First-principles data

PBE predicts that InGaSb₂ (P3m1) has a V/N of 33.3 Å³/atom. PBE predicts that TiWO₄ (Cmmm) ((001) biaxial strain, ε = -1.2%) has a unit-cell parameter a of 6.596 angstrom, a b-axis lattice constant of 6.834 angstrom, a unit-cell parameter c of 2.901 angstrom, a ρ of 7.511 g/cm³, an average nearest-neighbor distance of 1.974 angstrom and a shortest W–neighbor distance in the first coordination shell of 1.955 angstrom. rev-vdW-DF2 predicts that tetragonal BiFeO₃ (at 2 GPa) has a unit-cell parameter a of 3.704 angstrom, a unit-cell parameter c of 4.669 angstrom, a ρ of 8.111 g/cm³ and an average nearest-neighbor distance of 1.991 angstrom. In the lab, BiFeO3 (R3c) at ambient pressure shows a density of 8.37 g/cm³. PBEsol gives an atomically thin sheet of NbO₂ (uniaxially strained by +0.8% along a shortest lattice vector) (remark: doubtful: the cells may differ in a second way, such as a distortion that only some of them made, so their differences needn't come from the stated change) an electron work function of 7.07 eV. PBEsol predicts that Al2O3 (C2/c) has a V/N of 11.7 Å³/atom. Experimentally, Al2O3 (R-3c) has a volume of 8.49 Å³/atom (298 K, diffraction). PBEsol predicts that cubic BaZrO₃ (Pm3̄m) (at 4 GPa) (remark: doubtful) has a lowest zone-centre optic mode frequency (negative when imaginary) of 98.57 cm-1. GFN1-xTB (tight binding) predicts that TiO₂ (P6₂22) (+3% shear, axes [11̄00] and [112̄0]) has an energy difference ΔE with respect to the unstrained lattice of 0.914 meV atom⁻¹ and a τ_shear of 0.575 GPa. PBEsol+D3(BJ) predicts that MgS (P3m1) ((0001) biaxial strain, ε = +1%) has a V/N of 22.7 Å³/atom. In experiments on unstrained MgS (Fm-3m), the volume is 17.61 Å³/atom (diffraction). PET-OMat-S (machine-learned potential) predicts that AgCrSSe (R3m) has a V/N of 18.8 Å³/atom. PBEsol predicts that InGaAlN₃ (Imm2) ((001) biaxial strain, ε = +3.6%) has a theoretical minimum direct band gap of 1.131 eV. optB88-vdW predicts that Pb₈SSe₃Te₄ (C2/m) has a V/N of 33.0 Å³/atom. PBE predicts that Ta₂NbN₃ (P6̄) ((0001) biaxial strain, ε = -3.6%) has a unit-cell parameter a of 5.046 angstrom, a unit-cell parameter c of 2.981 angstrom, a ρ of 12.55 g/cm³, an average nearest-neighbor distance of 2.051 angstrom, a shortest Ta–neighbor distance in the first coordination shell of 2.002 angstrom and a longest Ta–neighbour distance in the first coordination sphere of 2.143 angstrom. PBE predicts that AuCuSbBi (P3m1) has a theoretical Eg of 0.00 eV. PBEsol gives LaAuSn (P6₃mc) (using the LaAuGe cell parameters) (remark: doubtful) a density of states N(E) averaged over approximately EF ± 0.2 eV of 0.321 states/eV per atom. PET-OMat-S+D3(BJ) (machine-learned potential) gives W₂SSe₃ (P6̄m2) (P6̄m2 ordering, 20% unlike pairs) a relative energy E_rel (reference: P3m1 ordering) of 0.229 meV atom⁻¹. optB88-vdW gives Ni6GeSi (P4/mmm) (-3% biaxial strain in the (001) plane) (remark: doubtful) a density of states N(E) averaged over approximately EF ± 0.2 eV of 0.440 states/eV per atom. PBEsol predicts that chalcopyrite AgGaS₂ (I4̄2d) has a V/N of 21.2 Å³/atom. In the lab, it shows a volume of 21.15 Å³/atom (diffraction). PBE+D3(BJ) predicts that Sn₅CdO₆ (Pmm2) ((001) biaxial strain, ε = +1%) has a longest Cd–neighbour distance in the first coordination sphere of 2.350 angstrom and an out-of-plane strain ε⊥ for the (001) orientation of -0.416 %. PBE gives an atomically thin sheet of BiNbS₂Se₂ (biaxial in-plane strain ε = +1.5%) an IP of 5.82 eV. HSE06@PBE gives K₃TaNb₂O₉ (Cm) ((100) biaxial strain, ε = -2%) a theoretical minimum direct band gap of 4.386 eV. PBE predicts that MnZnTe₂ (R3̄m) (+2.4% strain along the [0001] axis, no transverse cell relaxation) has a density of states N(E) averaged over approximately EF ± 0.2 eV of 0.497 states/eV per atom, a Fermi-surface average of vF of 4.993 10⁵ m/s, a spin polarization near the Fermi level of 4.24 % and a highest spin magnetic moment among all atomic sites of 3.714 μB. PET-OMat-S (machine-learned potential) gives MnFeCo₂Ni₄ (Pmm2) ((010) biaxial strain, ε = +1%) a V/N of 11.2 Å³/atom. PBEsol predicts that Sn₇Ge₃Si₆ (Pm) (+3% biaxial (010) strain at constant perpendicular cell length) has a density of states N(E) averaged over approximately EF ± 0.4 eV of 0.199 states/eV per atom, an energy difference ΔE with respect to the unstrained lattice of 18.79 meV atom⁻¹ and a mean biaxial stress (tension positive) of 3.688 GPa. SevenNet-0 (machine-learned potential) predicts that Ge₁₁Sn (Cm) has an arithmetic mean of the Voigt and Reuss shear moduli of 9.97 GPa, a VRH Young's modulus of 27.69 GPa, a ν (Hill average) of 0.389, an empirically estimated Vickers hardness of 1.505 GPa, an aggregate compressional wave velocity VP of 3.275 km s⁻¹ and a transverse acoustic velocity vT in polycrystalline form of 1.395 km s⁻¹.